Q: What does GGA-PBEsol give for chromium replacing molybdenum (Cr_Mo) in tetragonal AlMoV₂ (P4₂/mmc) (1 in 8)?
A: The near-Fermi-level density of states (DOS, window half-width ≈ 0.4 eV) is 1.211 states/eV per atom.

Q: What does HISS give for a (11-20) film of Gd2O3 (about 7 Å thick, with Ga for the outermost Gd)?
A: The total magnetic moment per atom is 1.4 Bohr magnetons per atom.

Q: What does rMS-RPBEl give for the (001) surface of BaRhIn2 (Cmcm) (8.0 Å film)?
A: The electron work function is 3.4 eV.

Task: estimate the r2SCAN meta-GGA result for Zr2TaGe2 (P4/mbm).
Answer: cell volume per atom 18 Å³ per atom

Q: What does HSE06 hybrid DFT give for a (010) slab of monoclinic Al₄PAsSb₂ (Cm) (6.2 Å film)?
A: The calculated E_g is 0.8 eV.

Q: What does r2SCAN meta-GGA give for a (110) slab of cubic Mo₃V (Fm3̄m) (8.7 Å film) (remark: doubtful)?
A: The near-Fermi-level density of states (DOS, window half-width ≈ 0.2 eV) is 0.728 states/eV per atom.

Task: estimate the GGA-PBEsol result for a (112̄0) slab of trigonal Fe₂Si (P3̄m1) (3.9 Å film).
Answer: surface energy per unit area 2.3 J m-2

Q: What does GGA-PBEsol give for a neutral Pd interstitial in BaMgPdZn (R3m) (32-atom cell)?
A: The near-Fermi-level density of states (DOS, window half-width ≈ 0.4 eV) is 0.528 states/eV per atom.

Task: estimate the GGA-PBEsol result for tantalum replacing gold (Ta_Au) in beta-AuTi₃ (1 in 8).
Answer: near-Fermi-level density of states (DOS, window half-width ≈ 0.4 eV) 1.204 states/eV per atom

Task: estimate the GGA-PBEsol result for a neutral Ca vacancy (next to 12 Ag, 3 Ca and 1 Ga) in Ca3Ag8Ga (Cm) (36-atom cell).
Answer: near-Fermi-level density of states (DOS, window half-width ≈ 0.4 eV) 0.422 states/eV per atom

Task: estimate the vdW-DF2 result for zinc replacing gallium (Zn_Ga) in tetragonal Ga₂HgPo₄ (I4̄2m) (1 in 10) (remark: doubtful: it includes the strain energy of another functional's geometry).
Answer: ΔE_sub 0.2 eV

Q: What does HSEsol give for a (001) slab of monoclinic AgBS₂ (C2/c) (9.2 Å film)?
A: The ionisation energy is 6.6 eV.

Task: estimate the r2SCAN meta-GGA result for monoclinic Pb₄Cs₄I₇Cl₅ (Pm).
Answer: electron band mass 0.85 m0

Task: estimate the r2SCAN+rVV10 result for the (110) surface of Y4IrAg3 (P4/mmm) (7.4 Å film).
Answer: electron work function 3.4 eV

Q: What does BLYP give for the (100) surface of Ni2CuIn (I-4m2) (9.3 Å film)?
A: The electron work function is 4.2 eV.

Q: What does GGA-PBEsol give for the (100) surface of IrCo7Ni2 (C2/m) (6.2 Å film)?
A: The surface energy per unit area is 2.9 J m-2.

Q: What does HISS give for a thin (100)-oriented layer of Ni₅Pt₂Fe₂ (about 12 Å thick (on the ordered crystal's own axes), with Co for the outermost Ni)?
A: The electron work function is 4.4 eV.

Q: What does HSE06 hybrid DFT give for a (100) slab of tetragonal NbTl₂CsTe₄ (I4̄2m) (12.3 Å film)?
A: The calculated minimum direct energy gap is 1.786 eV.

Q: What does r2SCAN meta-GGA give for a neutral vacant zinc site (Va_Zn) (4-fold site) in tetragonal Al₄InZn₃Sr₂ (P4̄m2) (30-atom cell)?
A: The near-Fermi-level density of states (DOS, window half-width ≈ 0.4 eV) is 0.330 states/eV per atom.

Task: estimate the PET-MAD-S 1.6 (machine-learned potential) result for a (112̄0) slab of hexagonal MoScC₂ (P6₃/mmc) (7.8 Å film).
Answer: surface energy per unit area 3.0 J m-2

Task: estimate the GGA-PBEsol result for Cs2NaYCl6 (Fm-3m).
Answer: E_f -2.2 eV per atom
In experiments on Cs2NaYCl6 (Fm-3m), the formation enthalpy is -2400 kJ/mol (ideal cryolite (elpasolite), cubic, single crystal, 298 K, solution calorimetry with thermochemical cycle).

Q: What does evGW0@r2SCAN give for tetragonal GaCd₂AgTe₄ (I4̄2m)?
A: The calculated largest energy gap near the Fermi level is 1.265 eV and the calculated gap between the highest occupied and lowest unoccupied levels is 1.265 eV.

Q: What does r2SCAN+D3(BJ)-ATM give for an ultrathin sheet of monoclinic InGeS₃ (C2/m) (2 layers)?
A: The ionisation energy is 5.9 eV.

Task: estimate the r2SCAN+SOC result for a neutral vacant tungsten site (Va_W) (next to 8 W) in tetragonal Mo₂W₅Nb (I4/mmm) (32-atom cell, from the pure elements) (remark: doubtful: it includes the strain energy of another functional's geometry).
Answer: formation energy E_f 4.4 eV